DFT results

| Crystal | Case | measured | Theory | Volume per atom [Å3/atom] |
|---|---|---|---|---|
| β′-MgAg | at 6 GPa | MgAg (Pm-3m) at ambient pressure: volume = 18.16 Å³/atom (diffraction) | r²SCAN+rVV10 | 16.5 |